Simulation summary

HSE06 predicts that N2 Zn3 (P-3m1, No. 164) has a volume of 11 Å³/atom.
HSE06 gives Ga1 Ti3 (Pm-3n, No. 223) a volume of 16 Å³/atom. Experimentally, Ga1 Ti3 (P63/mmc) has a volume of 16.54 Å³/atom (diffraction).
PBEsol gives Al1 Be1 Sc1 Se4 (I-4, No. 82) a volume of 24 Å³/atom.
r²SCAN predicts that Heusler NbCo₂Al (biaxial ε∥ = -0.8%, (001) plane) has a volume of 13 Å³/atom.